HfS<sub>6</sub>Sn<sub>2</sub> (space group C2/m)
functional: PBE+D3(BJ)
ΔH<sub>f</sub>: -0.90 eV atom⁻¹

La<sub>2</sub>NiS<sub>4</sub> (space group I4/mmm)
functional: PBE
C<sub>13</sub>: 38.32 GPa
C<sub>33</sub>: 106.8 GPa
C<sub>44</sub>: 18.89 GPa
largest atomic spin magnetic moment: 0.703 μ_B

Cd<sub>2</sub>ClI<sub>5</sub>Mg<sub>4</sub>P<sub>2</sub> (space group I4/mmm)
functional: PBE
computed bandgap: 0.00 eV

MgZn3S2Se2 (space group P3m1), neutral Zn-on-Mg antisite, 32-atom cell, from the pure elements
functional: SCAN
remark: doubtful: it includes the strain energy of another functional's geometry
E<sub>form</sub>: 1.49 eV

Al<sub>2</sub>NP (space group P3m1)
functional: r2SCAN
ΔH<sub>f</sub>: -0.84 eV atom⁻¹

YZrCl2 (space group R3m)
functional: r2SCAN+D3(BJ)
ΔH<sub>f</sub>: -1.62 eV atom⁻¹

Ag2IBr (space group P4/nmm), (100) surface, 4.3 Å film
functional: PBE
ionisation energy: 5.67 eV

Co<sub>6</sub>Fe<sub>4</sub>Mn<sub>5</sub>Ni (space group Fmmm)
functional: PET-OMat-S (machine-learned potential)
volume per atom: 11.0 Å³ per atom

cubic InN, neutral Cu in an interstitial position, 32-atom cell, In-rich
functional: WC
remark: doubtful: it includes the strain energy of another functional's geometry
E<sub>form</sub>: 2.35 eV

TlBi (space group F-43m), (110) surface, 19.4 Å film
functional: r2SCAN+SOC
E<sub>vac</sub> − E<sub>F</sub>: 4.01 eV

Cd<sub>2</sub>SeTe<sub>2</sub>Zn (space group Imm2)
functional: r2SCAN
cell parameter a: 4.410 Å
unit cell dimension b: 4.444 Å
length of lattice vector c: 18.83 Å
ρ: 5.619 g/cc
mean nearest-neighbour (NN) spacing: 2.671 Å
smallest interatomic separation: 2.538 Å

Co<sub>2</sub>HfSc (space group Fm-3m)
functional: PET-OMat-S (machine-learned potential)
ΔH<sub>f</sub>: -0.40 eV atom⁻¹

Fe<sub>2</sub>MoTi (space group P4/mmm)
functional: PBE
density of states within about 0.2 eV of the Fermi energy: 0.839 states/eV per atom
mean magnitude of the group velocity on the Fermi surface: 2.949 10⁵ m/s
DOS spin polarization near E<sub>F</sub>: 45.72 %
largest atomic spin magnetic moment: 1.273 μ_B

2H-Te<sub>2</sub>W (space group P6<sub>3</sub>/mmc), free-standing 2D crystal, 2 layers
functional: revTPSS
computed direct band gap: 1.074 eV

α-Ti (space group P63/mmc), (10-10) surface, 20.1 Å film
functional: LDA
density of states within about 0.2 eV of the Fermi energy: 1.331 states/eV per atom

HfTiO4 (space group Pmmm)
functional: r2SCAN
cell parameter a: 3.098 Å
unit cell dimension b: 6.649 Å
length of lattice vector c: 6.685 Å
ρ: 7.002 g/cc
mean nearest-neighbour (NN) spacing: 2.001 Å
mean nearest-neighbour (NN) distance of hafnium for a coordination number of 6: 2.050 Å
observed: HfTiO4 (Pbcn): density 7.21 g/cm³

MoReS<sub>4</sub> (space group Cm), free-standing 2D crystal, 1 layer
functional: PET-OMat-S (machine-learned potential)
remark: doubtful: it includes the strain energy of another functional's geometry
ΔH<sub>f</sub>: -0.63 eV atom⁻¹

ReRu<sub>3</sub> (space group P6<sub>3</sub>/mmc), (0001) facet, 4.3 Å film
functional: optB88-vdW
density of states within about 0.2 eV of the Fermi energy: 1.206 states/eV per atom

CdK<sub>4</sub>P<sub>2</sub> (space group R-3m)
functional: PBEsol
bulk modulus: 18 GPa

CoNiSi<sub>2</sub> (space group Pmm2), (110) facet, 6.5 Å film
functional: LDA
E<sub>vac</sub> − E<sub>F</sub>: 5.04 eV

Al<sub>4</sub>GaInSe<sub>6</sub>, free-standing 2D crystal
functional: PBE0@PBE
computed bandgap: 3.39 eV

theta-Al<sub>2</sub>O<sub>3</sub> (space group C2/m), neutral Al vacancy defect (6-fold site), 30-atom cell
functional: r2SCAN+D3(BJ)-ATM
computed width of the largest electronic gap close to E<sub>F</sub>: 5.066 eV
computed energy gap between occupied and unoccupied states: 0.049 eV
observed: undoped Al2O3 (θ, C2/m): band gap 7.4 eV

GeNi<sub>4</sub>Si (space group Pmn2<sub>1</sub>), neutral Ni vacancy defect (site 2 of 4), 24-atom cell
functional: PBEsol
average outward displacement of the defect's nearest neighbors: -0.019 Å
maximum displacement of a host atom from its unrelaxed position: 0.113 Å

L12 AuCu<sub>3</sub>
functional: PET-MAD-S 1.6 (machine-learned potential)
volume per atom: 13.1 Å³ per atom
observed: volume 13.08 Å³/atom (diffraction)